Crystal, Space group, Case, Theory, Calculated band gap [eV], experimental value
La2NbO8Ta, "P2, No. 3", +0.5% [001] uniaxial strain, AM05, 3.45, -
Al3As2GaSb2, "R3m, No. 160", -, PBE0, 1.20, -
NbS3TeW, "Pm, No. 6", -, r2SCAN+rVV10, 0.00, -
CGe4Si5, "R3m, No. 160", "under biaxial strain of +3% in the (0001) plane, other dimensions fixed", PBEsol, 0.00, -
cubic perovskite potassium bismuthate, "Pm-3m, No. 221", -, HSE06, 0.00, KBiO3 (phase not stated): band gap 2.04 eV
SiCO4, Cmmm, at 1 GPa, HSE06@PBE, 4.20, -
HfS2 (hafnium disulfide), -, "two-dimensional structure, +0.75% in-plane uniaxial strain perpendicular to the shortest lattice vector", LDA, 1.03, -
MoSSe, "P-6m2, No. 187", strained +4.5% in shear between [1-100] and [0001], HSE06, 1.08, "MoSSe (P3m1): optical gap 1.68 eV (film, 1 layer, photoluminescence)"